Calculated properties

DFT (PBE) predicts that monoclinic Li2H2OTe (Pm) has a calculated bandgap of 0.52 eV. PET-MAD-S 1.6 (machine-learned potential) predicts that CaSc2Sn2 (P4mm) has an average volume per atom of 36.3 Å3/atom. PET-OMAD-S (machine-learned potential) predicts that orthorhombic platinum silicide (Pnma) (+2% equibiaxial strain in (001)) has an average volume per atom of 15.2 Å3/atom. When unstrained PtSi (Pnma) is measured, the volume is 14.95 Å³/atom (diffraction). SCAN predicts that rhombohedral ScBi2AlO6 (R3) (+3% equibiaxial strain in (0001)) has a calculated bandgap of 3.19 eV. r2SCAN meta-GGA gives tetragonal YPaO4 (I4_1/amd) (+1.5% equibiaxial strain in (001)) an electron effective mass of 2.22 m_0. optB86b-vdW predicts that tetragonal Co2Ni (P4/nmm) has a net spin moment of 1.28 μB/atom. DFT-LDA gives tetragonal ordered PbTi0.5Zr0.5O3 (P4/mmm) a calculated bandgap of 2.16 eV. PBE+D3(BJ) predicts that monoclinic BiVS4 (P2/m) (+1.5% [010] uniaxial strain) (remark: doubtful: the average over energy may be far from the value at the Fermi level itself, and can even change the other way) has a near-Fermi-level density of states (DOS, window half-width ≈ 0.2 eV) of 0.360 states/eV per atom.